DFT results

* triclinic C6H12N2PdS4 (P-1), under 4.5 GPa pressure: HSE06+D3 cell volume per atom 9.3 Å³/atom
* rhombohedral CuV3Hf2 (R-3m): MACE-MPA-0 (machine-learned potential) Hill shear modulus 37.74 GPa, Hill Young's modulus EH 102.7 GPa, elastic tensor component C11 166.2 GPa, elastic tensor component C12 113.8 GPa, elastic tensor component C13 83.91 GPa, elastic tensor component C33 206.9 GPa
* monoclinic Al6N2P3As (Cm): DFT-r2SCAN computed band-gap energy 0.82 eV
* monoclinic Ni2Pt3Mo5 (Cm), under 10 GPa pressure: DFT-PBEsol DOS within ~0.2 eV of EF 0.811 states/eV per atom
* rhombohedral ordered In0.5Ga2.5BP4 (R3m), +1.6% uniaxial deformation along [0001], cell otherwise fixed: DFT-PBEsol strain-induced change in total energy 2.840 meV atom⁻¹, σ (uniaxial, tension positive) 3.320 GPa
* Rh5Pt (P4/mmm): DFT-HSE06 computed band-gap energy 0.00 eV
* orthorhombic Cu3AsS4 (Amm2): DFT (LDA) DOS within ~0.4 eV of EF 0.510 states/eV per atom
* cubic Li9NTe3 (Pm-3m): DFT-HSE06 computed lowest direct band-gap energy E_dir 2.686 eV, optical transition energy (median) 6.112 eV
* monoclinic ordered Al0.5Ga0.5NbO4 (Cm): DFT-r2SCAN cell volume per atom 12.1 Å³/atom
* M'-TaLuO4 (P2/c): RS-DDH (remark: doubtful: the result may have an error that comes from the set-up or the analysis) optical transition energy (median) 11.10 eV
* orthorhombic PdNiY2As2 (Pmc21), +1.6% uniaxial deformation along [010], cell otherwise fixed: DFT-PBEsol DOS within ~0.4 eV of EF 0.377 states/eV per atom, strain-induced change in total energy 2.658 meV atom⁻¹, σ (uniaxial, tension positive) 3.166 GPa
* hexagonal GaRhZr (P63/mmc): WC DOS within ~0.2 eV of EF 0.664 states/eV per atom
* tetragonal CdPd2MgSr (I-4m2): DFT-PBEsol formation energy from the elements -0.51 eV/atom
* RbLi2LaCl6 (R-3): DFT-HSE06 computed band-gap energy 6.77 eV
* orthorhombic Bi2SbS4 (Imma), [100] axis strained uniaxially by +2%: DFT (LDA) computed band-gap energy 0.00 eV
* MgCu2O3 (Pmmn), -0.5% uniaxial strain along [100]: PET-OMAD-S (machine-learned potential) strain-induced change in total energy 0.207 meV atom⁻¹, σ (uniaxial, tension positive) -1.306 GPa
* orthorhombic SnHgAg2Se4 (Pmn21), [001] axis strained uniaxially by -1%: SOGGA cell volume per atom 26.9 Å³/atom; vs experiment: unstrained SnHgAg2Se4 (Pmn21): volume 27.13 Å³/atom (diffraction)
* tetragonal ordered NbCoSi0.5Ge0.5 (P-4m2), [001] axis strained uniaxially by -2.4%: DD-r2SCANH computed band-gap energy 1.24 eV
* Sn2Ge3 (R3m): LAK DOS within ~0.2 eV of EF 0.028 states/eV per atom
* orthorhombic Rh5Hf (Cmmm), biaxially strained by +1% in the (001) plane: r2SCAN+SOC computed band-gap energy 0.00 eV
* C15 NbCo2 (Fd-3m), +3% uniaxial strain along [001]: PET-OMat-S (machine-learned potential) strain-induced change in total energy 7.853 meV atom⁻¹, σ (uniaxial, tension positive) 6.431 GPa
* orthorhombic NbKO3 (Amm2), under 2.5 GPa pressure: mTASK (remark: doubtful) directionally averaged hole effective mass (harmonic mean) 1.609 m_0
* tetragonal CS2 (P42/mnm), under 4 GPa pressure: r2SCAN-L computed lowest direct band-gap energy E_dir 2.509 eV
* pyrite-type LiO2: r2SCAN-L cell volume per atom 9.0 Å³/atom; vs experiment: LiO2 (Fm-3m): volume 8.59 Å³/atom (diffraction)
* monoclinic ordered Ga0.125Al0.875Sb0.25As0.75 (Pm): GW (G₀W₀@r2SCAN) computed band-gap energy 1.59 eV
* orthorhombic Al5NiPdSr (Imm2): DFT-HSE06 softest optical mode frequency at q = 0 (negative if unstable) 84.96 cm⁻¹
* tetragonal SmTeF (P4/nmm): SevenNet-l3i5 (machine-learned potential) Hill shear modulus 33.41 GPa, Hill Young's modulus EH 87.98 GPa, elastic tensor component C11 133.8 GPa, elastic tensor component C12 74.24 GPa, elastic tensor component C13 62.60 GPa, elastic tensor component C33 83.67 GPa
* rhombohedral IrZnF6 (R-3): DFT-PBEsol DOS within ~0.2 eV of EF 0.839 states/eV per atom, spin polarization around the Fermi energy -96.72 %, largest single-site spin moment (m_max) 0.681 μ_B
* tetragonal Pd8Fe (I4/mmm), ferromagnetically ordered: DFT-r2SCAN DOS within ~0.4 eV of EF 0.857 states/eV per atom, spin polarization around the Fermi energy -34.45 %, largest single-site spin moment (m_max) 3.544 μ_B
* monoclinic Hg4Cd2S3Se3 (Cm), biaxially strained by -2.4% in the (100) plane: PET-MAD-S 1.6 (machine-learned potential) strain-induced change in total energy 3.590 meV atom⁻¹, ⟨σ∥⟩ (tension positive) -0.890 GPa
* HfTiPt9In (I4/mmm), at 8 GPa: DFT-HSE06 DOS within ~0.4 eV of EF 0.301 states/eV per atom
* URh2Ge2 (I4/mmm): DFT-PBEsol formation energy from the elements -0.52 eV/atom